{"compound": "SrMgAl4", "space_group": "P6/mmm", "method": "HSE06 hybrid DFT", "volume [Å³/atom]": 22}
{"compound": "monoclinic RbK2InCl4", "space_group": "P2/m", "system": "biaxially strained by -0.75% in the (001) plane", "method": "r2SCAN meta-GGA", "volume [Å³/atom]": 33}
{"compound": "tetragonal NbSe4", "space_group": "P4/mcc", "method": "HSE06 hybrid DFT", "volume [Å³/atom]": 22}
{"compound": "orthorhombic LaPtGa3", "space_group": "Fmm2", "method": "HISS", "volume [Å³/atom]": 20}
{"compound": "trigonal Hg2ZnSe3", "space_group": "P3m1", "method": "HSE06 hybrid DFT", "volume [Å³/atom]": 27}
{"compound": "cubic Sc3SiO", "space_group": "Pm-3m", "method": "r2SCAN meta-GGA", "volume [Å³/atom]": 16}
{"compound": "cubic Zr3SnH", "space_group": "Pm-3m", "method": "HSE06 hybrid DFT", "volume [Å³/atom]": 18}
{"compound": "monoclinic TiRhCu", "space_group": "C2/c", "system": "biaxially strained by +1.5% in the (010) plane", "method": "HSE06 hybrid DFT", "volume [Å³/atom]": 14}
{"compound": "hexagonal Ti2Zn", "space_group": "P-62m", "method": "DFT-LDA", "volume [Å³/atom]": 15}
{"compound": "tetragonal Mg2SSe", "space_group": "P-4m2", "system": "biaxially strained by +1% in the (100) plane", "method": "DFT (PBEsol)", "volume [Å³/atom]": 25}
{"compound": "TiAs", "space_group": "P63/mmc", "system": "+1.5% uniaxial strain along [11-20]", "method": "SevenNet-l3i5 (machine-learned potential)", "volume [Å³/atom]": 18}
{"compound": "tetragonal ZrO2", "space_group": "P42/nmc", "system": "under uniaxial strain of -2% in the [001] direction", "method": "PET-MAD-S 1.6+D3(BJ) (machine-learned potential)", "volume [Å³/atom]": 11, "observed": "unstrained ZrO2 (P42/nmc): volume = 11.16 Å³/atom (diffraction)"}
{"compound": "Si5C2Ge3", "space_group": "R3m", "system": "at 4 GPa", "method": "optPBE-vdW", "volume [Å³/atom]": 16}
{"compound": "FrInO2", "space_group": "I-42d", "method": "SCAN+rVV10", "volume [Å³/atom]": 21}
{"compound": "La2ZrScGe2", "space_group": "Immm", "system": "at 4 GPa", "method": "r2SCAN meta-GGA", "volume [Å³/atom]": 24}
{"compound": "orthorhombic Ga5P4As", "space_group": "Imm2", "method": "DFT-LDA", "volume [Å³/atom]": 20}